Calculated properties

HgBr₂ in Cmc2₁ / HSE06 / theoretical direct band gap 3.28 eV; vs measured: band gap 3.3 eV
Li2CdTiO4 in I-42m / r2SCANh / E_form -2.43 eV atom⁻¹
Cu₂Li₄Se₃ in I4̄m2 / r2SCAN / ε_elec from r2SCAN 5.95
K₅Rb₄Br₉ in I4/mmm / PBE / theoretical band-gap energy 4.18 eV
SnCo₂Li in Fm3̄m, double counting: fixed, kelvin: 600 / PBEsol+DMFT at 600 K with a fixed double counting, paramagnetic / paramagnetic DMFT band gap 0.0 eV / DFT+DMFT mass enhancement factor 1.8 / Sommerfeld coefficient γ per formula unit from DMFT 9.0 mJ/(mol K²) / maximum single-axis long-lived local moment of the paramagnetic phase from DMFT 0.3 Bohr magnetons / highest DMFT-calculated instantaneous local moment along the quantization axis 1.44 Bohr magnetons
VMnMgF₆ in P4₂nm / r2SCAN+U / theoretical direct band gap 2.57 eV
Lu₂Ce₂O₇ in P4̄m2 / r2SCAN / theoretical density 8.04 g/cc / decomposition energy (negative if stable) 119 meV atom⁻¹ / cohesive energy (E_coh) 6.98 eV atom⁻¹
AgScTi2Se6 in P-31m / r2SCAN+D4 (remark: the crystal is unstable) / reaction energy for loss of selenium as a solid 0.08 eV atom⁻¹
PtBaGe₃ in I4mm / PBE / net magnetization 0.00 μB per atom
ordered CuIn₀.₅Al₀.₅S₂ in I4̄ / r2SCAN / theoretical density 4.18 g/cc / decomposition energy (negative if stable) 5 meV atom⁻¹ / cohesive energy (E_coh) 4.00 eV atom⁻¹
FeMn₃Si in P2₁3 / r2SCAN (remark: the magnetic order is undecided) / largest atomic magnetic moment 3.50 Bohr magnetons / μ_0M_s 0.00 T / spin polarization ratio at the Fermi energy (absolute value) 0.0 % / E(lowest non-FM order) − E(FM) -72 meV per magnetic atom
Na2O in I4/mmm / r2SCAN / theoretical density 2.48 g/cc / decomposition energy (negative if stable) 47 meV atom⁻¹ / cohesive energy (E_coh) 2.97 eV atom⁻¹; vs measured: Na2O (Fm-3m): density 2.395 g/cm³, cohesive energy 210.3 kcal/mol (experimental atomization energy per formula unit)
Co₃Sc₂Si₅ in Ibam / r2SCAN / mean atomic volume 13.6 A^3/atom
Nd2CrN3 in Immm / r2SCAN / theoretical density 7.33 g/cc / decomposition energy (negative if stable) 67 meV atom⁻¹ / total DOS at the Fermi energy 0.21 per eV per atom
Na3TaS4 in P-43n / r2SCAN+rVV10 / theoretical density 3.06 g/cc / decomposition energy (negative if stable) 71 meV atom⁻¹ / cohesive energy (E_coh) 4.27 eV atom⁻¹
MnFe2GeO6 in R3 / r2SCAN+U / theoretical band-gap energy 1.33 eV
VNi₃Li₂O₈ in R3m / r2SCAN / largest atomic magnetic moment 0.78 Bohr magnetons / μ_0M_s 0.26 T / E(lowest non-FM order) − E(FM) 5 meV per magnetic atom
Ca₂FeC₆N₆ in P3̄1m / r2SCAN / E_form -0.43 eV atom⁻¹
Cu₂MgSc₂ in Cmmm / r2SCAN / E_form -0.20 eV atom⁻¹
CoCs₂I₄ in Pnma / r2SCAN+rVV10 / theoretical band-gap energy 1.82 eV
PdMgLa₅Si₃ in Imm2 / r2SCAN / theoretical density 5.62 g/cc / decomposition energy (negative if stable) 58 meV atom⁻¹ / cohesive energy (E_coh) 4.62 eV atom⁻¹ / total DOS at the Fermi energy 0.80 per eV per atom
La₂SrSe₄ in I4̄2d / r2SCAN / shear modulus of elasticity 31 GPa / Young's modulus of elasticity 80 GPa
γ-CuBr in F4̄3m / PBE / E_form -0.24 eV atom⁻¹; vs measured: formation enthalpy -25.1 kcal/mol, or -0.544 eV/atom (sphalerite, 298 K)
SnAgLiF₆ in P3̄1c / r2SCAN / mean atomic volume 13.2 A^3/atom
Bi4AuTe5S3 in R3m / r2SCAN (remark: the magnetic order is undecided) / net magnetization 0.08 μB per atom
Ba2PdO2Cl2 in I4/mmm / r2SCAN+rVV10 / mean atomic volume 20.4 A^3/atom
BaPt2Sb2 in P4/nmm / r2SCAN / mean atomic volume 24.3 A^3/atom
TaCrOF₅ in P1 / r2SCAN+U / mean atomic volume 15.9 A^3/atom
TiNiLiO₄ in Imma / r2SCAN+U / net magnetization 0.14 μB per atom
BeLi₂GeO₄ in I4̄2m / r2SCAN / net magnetization 0.00 μB per atom
Tm₄SiN₃ in P6₃/mmc / r2SCAN / E_form -1.71 eV atom⁻¹
BiTeCl in P6₃mc / r2SCAN+rVV10 / shear modulus of elasticity 12.8 GPa / Young's modulus of elasticity 32.4 GPa